Calculated properties

According to GGA-PBE, VAl3O6 (vanadium aluminum oxide) (No. 146) has a cell volume per atom of 9.2 Å3/atom. At the GFN1-xTB (tight binding) level, w-BN (P63mc) shows a longitudinal wave speed cL in a polycrystal of 15.79 km/s, a shear sound speed (polycrystalline) of 10.18 km/s and a ΘD (elastic) of 1840 K. Measurements on it find a longitudinal speed of sound of 16000 m/s, or 16 km/s (wurtzite, orientational average, inelastic X-ray scattering), a transverse speed of sound of 11450 m/s (wurtzite, orientational average, inelastic X-ray scattering) and a Debye temperature of 1460 K (w-BN (wurtzite)). At the GGA-PBE level, Ti3NbO8 (titanium niobium oxide) (No. 10) (+3% biaxial strain parallel to (100), zero out-of-plane strain) (remark: doubtful) shows a N(E) within ~0.4 eV of EF of 0.395 states/eV per atom. At the GGA-PBEsol level, LaAgTa2O7 (lanthanum silver tantalum oxide) (No. 119) ([110] axis strained by -3%, remaining dimensions unchanged) (remark: doubtful) shows a directionally averaged hole effective mass (harmonic mean) of 2.792 m₀. At the GGA-PBEsol level, C14 Laves phase TiFe2 (No. 194) shows a magnetization M of 0.36 μB/atom. According to AM05, In3P2Sb (No. 156) (remark: doubtful) has a stiffness matrix element C44 of 23.70 GPa, a Poisson's ratio (Voigt–Reuss–Hill average) of 0.310, a Vickers hardness predicted by an empirical model of 3.502 GPa, a longitudinal wave speed cL in a polycrystal of 4.080 km/s, a shear sound speed (polycrystalline) of 2.143 km/s and a ΘD (elastic) of 232.4 K. At the PBE+U level, Mn2FeP2O8 (No. 14) shows a cell volume per atom of 12.6 Å3/atom. At the MACE-MPA-0+D3(BJ) (machine-learned potential) level, HfO2 (P42/nmc) shows a bulk elastic modulus of 186 GPa. As measured, HfO2 (PbCl2 type, Pnma) has a bulk modulus of 340 GPa. At the GGA-PBE level, beta-tridymite SiO2 shows a cell volume per atom of 17.3 Å3/atom. In the lab, it shows a volume of 15.23 Å³/atom (diffraction). At the HSE level, Al4PAs2Sb (Pm) (+2.4% uniaxial strain along [001], other dimensions held) shows a calculated lowest direct band-gap energy E_dir of 1.350 eV. According to SevenNet-l3i5 (machine-learned potential), NaAuC2N2 (No. 148) (at 2.5 GPa) has a cell volume per atom of 16.4 Å3/atom. According to TPSS, Pb2SnHfO6 (lead tin hafnium oxide) (No. 160) (-4.5% strain applied along the [11-20] axis) has a calculated Eg of 2.92 eV.